Simulation summary

- monoclinic scandium indium sulfide (ScInS3) (space group Cm), (010) face, 7.6-Å-thick slab: PBE electron affinity χ 4.89 eV
- monoclinic lead cadmium bromide (PbCdBr4) (space group P2/m), sheet, 1 monolayer: HSE06@PBE E_vac − E_VBM 7.34 eV
- PtSeTe, sheet: r2SCAN cell length a 3.849 Å, mean NN distance 2.595 Å, height difference Δz between the highest and lowest atoms 2.714 Å, average distance between Se and its 3 nearest neighbours 2.576 Å
- Ta (space group Im-3m): PBEsol cell volume per atom 17.7 Å³/atom [experiment: volume 18.01 Å³/atom (diffraction)]
- BaCo2As2 (space group I4/mmm): PBEsol cell length a 3.821 Å, unit cell dimension c 12.77 Å, mass per unit volume 7.213 g/cm³, mean NN distance 2.500 Å, min. internuclear distance 2.297 Å [experiment: a = 3.957, c = 12.67 Å (ThCr2Si2-type body-centred tetragonal, diffraction)]
- kesterite Cu2NiSnSe4, Al_{Sn} center, 1 out of 4: PBEsol DOS near E_F (about ±0.4 eV) 0.618 states/eV per atom
- Sb2Te3 (space group R-3m): PBE+D3(BJ) enthalpy of formation -0.12 eV atom⁻¹ [experiment: formation enthalpy -57 kJ/mol (trigonal)]
- intermetallic CaGa2, (10-10) film, ca. 8 Å thick: LDA (remark: doubtful) DOS near E_F (about ±0.2 eV) 0.729 states/eV per atom
- rock-salt NaBr (space group Fm-3m), (110) face, 12.5-Å-thick slab: PBE (remark: doubtful: it includes the strain energy of another functional's geometry) surface energy σ 0.25 J m-2 [experiment: NaBr (Fm-3m): surface energy 0.178 J/m² ((001) face, extrapolated to 0 K, cleavage or contact angle)]
- rhombohedral Ga2NAs (space group R3m): PBE DOS near E_F (about ±0.2 eV) 0.137 states/eV per atom, mean Fermi velocity ⟨v_F⟩ 4.139 10⁵ m/s
- cubic BaZrO3, Ba_{Zr}⁰ center, 40-atom supercell, referenced to the pure elements: MACE-MPA-0 (machine-learned potential) energy of formation 8.67 eV
- rhombohedral cobalt nickel silicide (Co3NiSi4) (space group R3), Vac_{Si}⁰ center (next to 6 Co, 1 Ni and 6 Si), 32-atom supercell, referenced to the pure elements: LDA (remark: doubtful: it includes the strain energy of another functional's geometry) energy of formation 1.85 eV